Ti$_{2}$NiAl$_{3}$ (#166) / MS-B86bl / ΔE$_{f}$ -0.48 eV atom⁻¹
Hf2ZnN (R-3m), +2.4% biaxial strain in the (0001) plane, other dimensions held / HSE / lowest optical phonon frequency at Γ (imaginary shown as negative) 112.3 cm-1
CGe8Si3 (P3m1) / GFN1-xTB (tight binding) / density of states N(E) averaged over approximately E$_{F}$ ± 0.4 eV 0.119 states/eV per atom
manganese metal (#166), at 15 GPa / r²SCAN / ΔV/V -4.311 %
Ag$_{2}$LaSi$_{2}$ (#123) / LAK / ΔE$_{f}$ -0.31 eV atom⁻¹
TaRhGe (F-43m) / GGA-PBEsol / bulk modulus B$_{0}$ 202 GPa
MgAl2O4 (Cmcm) / rigid-ion Morse (force field) / volume 8.5 Å³/atom; vs measured: MgAl2O4 (Fd-3m): volume 9.42 Å³/atom (diffraction)
YAl$_{2}$Ge$_{2}$ (#164) / MACE-MPA-0 (machine-learned potential) / ΔE$_{f}$ -0.43 eV atom⁻¹
Ca3PbS4 (P4/mmm), at 6 GPa / DD-RSH-CAM / calculated energy band gap 1.55 eV
β-PbO (Pbcm), +1% biaxial strain in the (100) plane / r2SCAN+rVV10 / E(ε) − E(0) 1.244 meV/atom / mean biaxial stress (tension positive) 1.022 GPa
TiAgB (#63), -2.4% (100) biaxial strain / r²SCAN / lowest optical phonon frequency at Γ (imaginary shown as negative) 151.1 cm-1
TiMoN$_{2}$ (#59) / GGA-PBEsol / lowest optical phonon frequency at Γ (imaginary shown as negative) 208.2 cm-1 / EPC constant λ 0.162 / electronic mean free path ℓ at room temperature 13.89 nm
NaScSSe (#156) / GGA-PBEsol (remark: without LO-TO splitting) / maximum zone-center phonon frequency (no LO-TO splitting) 323 cm-1
Rb$_{2}$AuAgTe$_{2}$ (#12) / optB88-vdW / ΔE$_{f}$ -0.66 eV atom⁻¹
NbRu$_{3}$ (#194) / HSE / density of states N(E) averaged over approximately E$_{F}$ ± 0.2 eV 0.835 states/eV per atom
zinc-blende cadmium sulphide (#216), shear strain of +3% between the [110] and [001] directions / PET-OMat-S (machine-learned potential) / average lattice thermal conductivity at room temperature 16.61 W/m-K / average κ$_{L}$ at room temperature (isotopically pure) 17.42 W/m-K; vs measured: unstrained CdS (P63mc): thermal conductivity 20 W/(m K) (283 K, handbook value)
Zr$_{4}$AsN$_{2}$S (#187) / GGA-PBEsol / bulk modulus B$_{0}$ 186 GPa
Cs2Mg2SnTe4 (C2/m) / r²SCAN / volume 38.7 Å³/atom
Rb$_{2}$Li$_{2}$ThO$_{4}$ (#12) / LDA / calculated minimum vertical band gap 3.081 eV
SrMg$_{2}$ZnGa (#107) / GGA-PBEsol (remark: without LO-TO splitting) / maximum zone-center phonon frequency (no LO-TO splitting) 244 cm-1
RbAu$_{3}$Te$_{2}$ (#164) / PET-OMat-S (machine-learned potential) / volume 37.0 Å³/atom
CdHg$_{4}$Se$_{5}$ (#44) / GGA-PBEsol (remark: without LO-TO splitting) / maximum zone-center phonon frequency (no LO-TO splitting) 183 cm-1
CaMgZn (I4mm) / PET-OMat-S (machine-learned potential) / volume 24.5 Å³/atom
Re$_{3}$Se$_{4}$Te$_{2}$ (#164) / N12-SX (remark: doubtful) / maximum atom-resolved spin moment 1.207 Bohr magnetons
ZrNiAs (#194) / AM05 / calculated energy band gap 0.00 eV
InSbO$_{3}$ (#160) / r²SCAN / calculated minimum vertical band gap 4.115 eV
TiMnMo (#74) / r²SCAN (remark: doubtful) / volume 15.2 Å³/atom
CrB-type VB (Cmcm), +1.2% biaxial strain in the (100) plane / r2SCAN+D3(BJ) / volume 9.0 Å³/atom; vs measured: unstrained VB (Cmcm): volume 9.43 Å³/atom (diffraction)
CaGaPO (P3m1) / HSE / calculated energy band gap 2.65 eV
Ir$_{2}$PdAl$_{3}$ (#123) / HSE (remark: doubtful: it includes the strain energy of another functional's geometry) / ΔE$_{f}$ -1.12 eV atom⁻¹
LaYSbTe (#160) / GGA-PBEsol / calculated energy band gap 0.00 eV
Ga$_{3}$AlAs$_{2}$Sb$_{2}$ (#156) / AK13 (remark: doubtful: the gap is so narrow that the bands may be inverted) / electron band mass 0.07 m0